DFT results

With HSE06+D3, we obtain for clinopyroxene CaFeSi2O6 a volume of 11.1 Å³/atom. Experiment gives it a volume of 11.35 Å³/atom (diffraction). Calculations on W10O29 in P2/m with PET-OMATPES (a learned potential that was trained on r²SCAN), at its own relaxed structure and not DFT's yield a volume of 13.9 Å³/atom. Experiment gives it a volume of 13.67 Å³/atom (diffraction). Calculations on Sn2P2Se6 in P21/c with SCAN yield a volume of 26.8 Å³/atom. Measurements on Sn2P2Se6 (P21/c) find a volume of 25.25 Å³/atom (diffraction). Calculations on B2 ScPt in Pm-3m with r2SCAN yield a volume of 17.7 Å³/atom. Experimentally, it has a volume of 17.48 Å³/atom (diffraction). Calculations on orthorhombic barium magnesium fluoride in Cmc21 with BLYP yield a volume of 15.6 Å³/atom. Experiment gives it a volume of 14.50 Å³/atom (200 K, diffraction). Calculations on α-manganese sulfide with r2SCAN yield a volume of 17.3 Å³/atom. In the lab, MnS (Fm-3m) shows a volume of 17.82 Å³/atom (diffraction). With BEEF-vdW, we obtain for FeB-type MnB in Pnma a volume of 8.4 Å³/atom. In experiments on it, the volume is 8.59 Å³/atom (300 K, diffraction). Calculations on spinel zinc cobaltite with r2SCAN yield a volume of 9.4 Å³/atom. With vdW-DF-cx, we obtain for orthorhombic K4Nb2S11 in Pca21 a volume of 25.5 Å³/atom. In the lab, K4Nb2S11 (Pca21) shows a volume of 25.87 Å³/atom (293 K, diffraction). Calculations on gaspéite (nickel carbonate) with r²SCAN+D4 yield a volume of 8.8 Å³/atom. Measurements on it find a volume of 9.05 Å³/atom (diffraction). With PBE+D3, we obtain for olivine-type Mg2GeSe4 a volume of 23.4 Å³/atom. With PBE, we obtain for SbTeI in C2/m a volume of 39.8 Å³/atom. Experimentally, it has a volume of 34.63 Å³/atom (diffraction). Calculations on GaNb4S8 in F-43m with HSE06+D3 yield a volume of 18.2 Å³/atom. Measurements on it find a volume of 19.15 Å³/atom (50 K, diffraction). With rev-vdW-DF2, we obtain for CsCl-type TiCo a volume of 13.0 Å³/atom. With rev-vdW-DF2, we obtain for CdSc2S4 in Fd-3m a volume of 22.1 Å³/atom. With BLYP, we obtain for Heusler Fe2MnSi a volume of 11.4 Å³/atom. In the lab, it shows a volume of 10.92 Å³/atom (diffraction).